First-principles data

α-Sn [Fd-3m, cubic], (111) in-plane biaxial strain of +2.4% | DFT-PBEsol | volume 36.1 Å³/atom; vs expt.: unstrained Sn (Fd-3m): volume 34.19 Å³/atom (diffraction)
Mo, at 10 GPa | DFT-PBEsol | volume 14.8 Å³/atom; vs expt.: Mo (Im-3m) at ambient pressure: volume 15.57 Å³/atom (diffraction)
zinc-blende CdSe [F-43m], +0.8% biaxial strain in the (111) plane | Stillinger-Weber (force field) | volume 28.0 Å³/atom; vs expt.: unstrained CdSe (P63mc): volume 28.05 Å³/atom (diffraction)
Pt, at 1.5 GPa | DFT-PBE | volume 15.5 Å³/atom; vs expt.: Pt (Fm-3m) at ambient pressure: volume 15.08 Å³/atom (diffraction)
alpha-NiS [P63/mmc] | MACE-MPA-0 (machine-learned potential) | volume 13.5 Å³/atom; vs expt.: volume 13.60 Å³/atom (diffraction)
Al3AsSb2 [P3m1, trigonal], ε_[0001] = -3%, uniaxial | DFT-PBEsol | volume 26.7 Å³/atom
CuAlSe2 [R-3m] | DFT-r2SCAN | volume 21.9 Å³/atom; vs expt.: CuAlSe2 (I-42d): volume 21.54 Å³/atom (diffraction)
GaP, at 2 GPa | GFN1-xTB (tight binding) | volume 21.9 Å³/atom; vs expt.: GaP (F-43m) at ambient pressure: volume 20.24 Å³/atom (diffraction)
ordered Sc0.5In0.5N [P4/mmm, tetragonal] | DFT-PBE | volume 12.3 Å³/atom
delafossite CoO2Pt, (0001) in-plane biaxial strain of +3% | DFT-PBEsol | volume 10.5 Å³/atom
CdTe, at 2 GPa | DFT-PBEsol | volume 32.4 Å³/atom; vs expt.: CdTe (F-43m) at ambient pressure: volume 34.01 Å³/atom (diffraction)
galena (PbS) [Fm-3m, cubic] | LAK | volume 28.4 Å³/atom; vs expt.: volume 25.98 Å³/atom (200 K, diffraction)